| Crystal | Symmetry | Case | Method | Remark | Magnetization M [μ_B/atom] | expt. |
|---|---|---|---|---|---|---|
| Rb2MnBr2Cl2 | Cmm2 | 2 + 2 superlattice | HSE06 | not the ground state | 0.71 | - |
| Ti5Cr | #189 | - | r2SCAN | - | 0.34 | - |
| UAsSe | #129 | - | HSE06 | - | 0.89 | saturation moment per atom = 0.43 μB (4.2 K, spontaneous moment from easy-axis magnetisation) |
| dimanganese nitride | #58 | - | MGGAC | - | 1.65 | - |
| Ru6Co4CuNi | #156 | 1/1 superlattice | HSE06 | - | 0.79 | - |
| ordered YCo2Si0.5Ge0.5 | #38 | 1/1 superlattice | r2SCAN | - | 0.22 | - |
| MnCoFe2 | #123 | 2/2 superlattice | PBEsol | - | 1.88 | - |
| Nb2Fe | #139 | - | TPSS | - | 0.30 | - |
| Ru3Co2Ni | #156 | - | PBEsol | - | 0.62 | - |
| Hf4V | #12 | - | PBEsol | - | 0.29 | - |
| MnCdSe2 | #187 | 4/4 superlattice | PBEsol | not the ground state | 1.02 | - |
| PtCo3 | Pm-3m | - | r²SCAN-L | - | 1.40 | - |
| FeCoGaGe | #123 | 2/2 superlattice | PBEsol | - | 0.09 | - |
| TaNbCr3Co | #10 | 1/1 superlattice | r2SCAN | - | 0.47 | - |
| Cu3FeSe2S2 | #35 | 1/1 superlattice | r2SCAN | - | 0.38 | - |
| CdCoNiIn | #216 | - | HISS | not the ground state | 0.45 | - |